1. Fe₃K₂Cs₂O₆ (space group #12): PBE+U mean atomic volume 21 Å^3/atom
2. Li₆NBr₃ (space group #87), uniaxial strain ε = -1.5% along [100]: DFT-PBE average electron effective mass 0.35 m₀
3. MgCaNH (space group #109), under biaxial strain of +1.5% in the (100) plane: GW (G₀W₀@PBE) theoretical VBM–CBM gap 2.5 eV
4. C15 Ir₂Ca (space group #227): PW91 DOS near EF (about ±0.2 eV) 0.988 states/eV per atom
5. InH2F (space group P4/mmm): DFT-PBEsol DOS near EF (about ±0.2 eV) 0.069 states/eV per atom
6. In₃ScO₆ (space group #8): DFT-PBE average electron effective mass 0.26 m₀
7. InBiSe₂Te (space group #160): PET-OMAD-S+D3(BJ) (machine-learned potential) (remark: without LO-TO splitting) highest phonon wavenumber at q = 0 (without LO–TO splitting) 170 cm^-1
8. Fe₄P (space group #215): DFT-PBE mean atomic volume 14 Å^3/atom
9. LuCs₃F₃Br₃ (space group #160), at p = 1 GPa: DFT-PBEsol average electron effective mass 0.41 m₀
10. delta-HfN: TPSS (remark: doubtful) average Fermi velocity 10.84 10⁵ m/s
11. Co₄NbTi (space group #216), under biaxial strain of -0.75% in the (001) plane: DFT-PBE magnetization M 0.2 Bohr magnetons per atom
12. InNaO₂ (space group #166), under biaxial strain of +0.8% in the (0001) plane: GLLB-SC (remark: doubtful) hole effective mass (harmonic mean over directions) 1.972 m₀
13. HfSiC₂ (space group #160): SevenNet-l3i5 (machine-learned potential) (remark: doubtful: the cell is unstable against strain in DFT) single-crystal elastic constant C44 35.90 GPa, isotropic Poisson ratio (VRH) 0.339
14. SiC (space group #187): DFT-PBEsol mean atomic volume 9 Å^3/atom; vs experiment: SiC (R3m): volume = 10.36 Å³/atom (diffraction)
15. NbTaS₈ (space group #89): DFT-PBE (remark: without LO-TO splitting) highest phonon wavenumber at q = 0 (without LO–TO splitting) 368 cm^-1
16. MgGeO3 (space group C2/m), on the lattice of MgSiO3: rigid-ion Morse (force field) bulk modulus B 193 GPa; vs experiment: unstrained MgGeO3 (ilmenite, R-3): bulk modulus = 187 GPa (cubic-anvil XRD)
17. ZrTaCN (space group #156): PET-OMat-S (machine-learned potential) single-crystal elastic constant C44 64.89 GPa
18. In₂CS (space group #156): revTPSS mean atomic volume 21 Å^3/atom
19. VTiMoNbSi₄ (space group #25), under biaxial strain of -2.4% in the (010) plane: PET-MAD-S 1.6 (machine-learned potential) mean atomic volume 14 Å^3/atom
20. ZrSi₂O₆ (space group #21), at p = 3 GPa: DFT-PBEsol theoretical VBM–CBM gap 5.1 eV
21. Ge₂STe (space group #123), at p = 6 GPa: revPBE theoretical VBM–CBM gap 0.0 eV
22. MoSnS₄ (space group #187), under biaxial strain of +0.75% in the (0001) plane: PBE+D3(BJ) total energy per atom referenced to zero strain 1.478 meV atom⁻¹, average in-plane stress (tensile positive) 1.740 GPa
23. Al₄Cu₃Ni₅ (space group #156): DFT-PBEsol DOS near EF (about ±0.4 eV) 0.488 states/eV per atom
24. SnSi₃C₄ (space group #215), uniaxial strain ε = +0.8% along [111]: DFT-PBE mean atomic volume 12 Å^3/atom
25. Mg4HfSnO8 (space group P2/m): DFT-PBE crystallographic density Dx 5.380 g/cm³, mean NN distance 2.049 Å, a-axis lattice constant 5.198 Å, lattice parameter b 3.110 Å, unit-cell parameter c 9.973 Å, β angle of the conventional unit cell 90.48 °
26. NbTa₂TiO₈ (space group #65), at p = 4 GPa: PBE+U DOS near EF (about ±0.4 eV) 0.509 states/eV per atom
27. 3R-MoS2 (space group R3m): DFT (LDA) (remark: without LO-TO splitting) highest phonon wavenumber at q = 0 (without LO–TO splitting) 471 cm^-1; vs experiment: MoS2 (P63/mmc): highest zone-centre phonon = 470 cm⁻¹ (300 K, infrared reflectivity)
28. Ti₃MgSr₄O₁₀ (space group #119): MACE-MPA-0 (machine-learned potential) relative total energy (Cm phase taken as zero) 95.35 meV atom⁻¹
29. GaInYN₃ (space group #12), at p = 12 GPa: DFT-PBEsol hole effective mass (harmonic mean over directions) 0.611 m₀
30. AlGaSc₂O₆ (space group #8), uniaxial strain ε = -1.5% along [100]: DFT-PBEsol total energy per atom referenced to zero strain 1.101 meV atom⁻¹, stress along the uniaxial loading direction (positive for tension) -1.865 GPa
31. Nb₂Pd₃Te₈ (space group #55): PET-OMat-S (machine-learned potential) mean atomic volume 29 Å^3/atom
32. ReSSe, nanosheet: DFT-PBE mean NN distance 2.452 Å, vertical height h between the lowest and highest atoms 3.425 Å, a-axis lattice constant 3.131 Å, ⟨dNN⟩ (Re site, 6-fold coordination) 2.493 Å